Calculated properties

r2SCAN+rVV10 gives Cs2SrH4 (space group I4/mmm) a theoretical E_gap of 3.19 eV. HSE06 gives Sr2Ca3Sb4 (space group P21/c) a theoretical E_gap of 0.54 eV. r2SCAN gives Mn6NiPt (space group P4/mmm) a theoretical E_gap of 0.00 eV. HSE06 gives VMoO5 (space group Cm) a theoretical E_gap of 2.35 eV. As measured, VMoO5 (P4/n) has a band gap of 1.6 eV (photoacoustic spectroscopy). HSE06 predicts that C14H16N2S (space group P-1) has a theoretical E_gap of 4.04 eV. r2SCAN gives Pr2Zn5Sn (space group Cmcm) (remark: 4f levels left out) a theoretical E_gap of 0.00 eV. HSE06 predicts that TlCrP2O7 (space group P2_1/c) has a theoretical E_gap of 4.86 eV. HSE06 gives K2LiIrCl6 (space group P-3m1) a theoretical E_gap of 3.42 eV. HSE06 predicts that Pu3Br7F (space group Cm) has a theoretical E_gap of 0.18 eV. HSE06 gives Sr3O2(PO4) (space group Cmc2_1) a theoretical E_gap of 2.52 eV. HSE06 gives CsZnPdF6 (space group Imma) a theoretical E_gap of 2.65 eV. HSE06 gives CrP4O12 (space group P-1) a theoretical E_gap of 1.42 eV. HSE06 gives BaTeO3 (space group Pnma) a theoretical E_gap of 4.41 eV. Experimentally, BaTeO3 (P21/m) has a band gap of 3.7 eV (powder, diffuse reflectance). HSE06 predicts that Na4Au2SbP (space group Amm2) has a theoretical E_gap of 0.73 eV. HSE06 gives C12H12CoN10O2 (space group Aea2) a theoretical E_gap of 3.87 eV. HSE06 predicts that Cs3K2TlF6 (space group C2/m) has a theoretical E_gap of 5.31 eV.